According to SevenNet-0 (machine-learned potential), NbCuCo₂ (P4/mmm, No. 123) (remark: doubtful: it relaxed to a cell whose proportions differ from the given one's by over 8%) has a lowest zone-centre optic mode frequency (negative when imaginary) of 88.50 cm^-1.
According to HSE06@PBE, silver tellurite (C2/m, No. 12) has a calculated smallest valence-to-conduction band gap at the same k-point of 2.394 eV.
According to PBEsol, orthorhombic indium monosulfide has an atomic volume of 23 A^3/atom. In experiments on InS (Pnnm), the volume is 23.29 Å³/atom (diffraction).
At the PBEsol level, CoNiSi₄ (C2/m, No. 12) shows a calculated energy band gap of 0.0 eV.
According to LDA, B2 MnPt (Pm-3m) (remark: not the ground state; doubtful) has a density of states within about 0.2 eV of the Fermi energy of 0.761 states/eV per atom.
At the PET-OMat-S (machine-learned potential) level, Ti₂CN (Cm, No. 8) shows an energy relative to the C2/m ordering of 2.368 meV per atom.
At the PET-MAD-S 1.6+D3(BJ) (machine-learned potential) level, CdZnSeTe (Pm, No. 6) (biaxially strained by -2% in the (001) plane) shows an energy difference ΔE with respect to the unstrained lattice of 5.385 meV per atom and a direction-averaged in-plane stress σip (positive for tension) of -1.548 GPa.
At the GW (G0W0@PBEsol) level, Ga₂AlPAs₂ (I-4m2, No. 119) (biaxially strained by +2% in the (001) plane) shows a calculated smallest valence-to-conduction band gap at the same k-point of 1.534 eV.
At the PBE0 level, InAlAsSb (R3m) (-3.6% biaxial strain in the (0001) plane) shows a calculated smallest valence-to-conduction band gap at the same k-point of 1.218 eV.
At the LDA (VWN) level, Hf₂ZrTi₃H₆ (Pm, No. 6) (+2.4% axial strain in the [001] direction) shows a density of states within about 0.4 eV of the Fermi energy of 0.629 states/eV per atom.
At the PBE+D3(BJ) level, VSnS4 (P3m1) (-1.5% biaxial strain in the (0001) plane) shows a strain along the (0001) plane normal of 0.916 %.
According to PBE+D3(BJ), LiMgF₃ (Pm-3m, No. 221) has a ν (Hill average) of 0.266, a longitudinal acoustic velocity (polycrystalline average) of 7.271 km/s, a S-wave velocity of the polycrystalline material of 4.104 km/s and a θD from elastic constants of 599.8 K.
At the r2SCAN level, MnO2 (Fd-3m) shows a calculated energy band gap of 1.5 eV. Measurements on MnO2 (P42/mnm) find a band gap of 0.26 eV (powder).
At the LDA level, ordered Cd₀.₂Mg₀.₈O (I-4m2, No. 119) (ε_biax = -2.4% in the (001) plane, all other strains zero) (remark: doubtful) shows a direction-averaged hole mass mh (harmonic mean) of 1.371 mₑ.
According to PBEsol, Na₂CdSn (P6₃/mmc, No. 194) has a unit-cell edge length a of 4.947 Å, a c of 10.03 Å, a ρ_calc of 4.327 g/cm3 and a ⟨dNN⟩ of 3.075 Å. Measurements on Na2CdSn (P63/mmc) find a = 4.99, c = 10.111 Å (diffraction).
According to PBE, AgAl (R-3m, No. 166) (+2.4% axial strain in the [0001] direction) has a unit-cell edge length a of 2.946 Å, a c of 13.68 Å, a ρ_calc of 6.535 g/cm3, a ⟨dNN⟩ of 2.844 Å, a shortest Ag–neighbor distance in the first coordination shell of 2.844 Å and a first-shell Ag bond distance (max.) of 2.946 Å.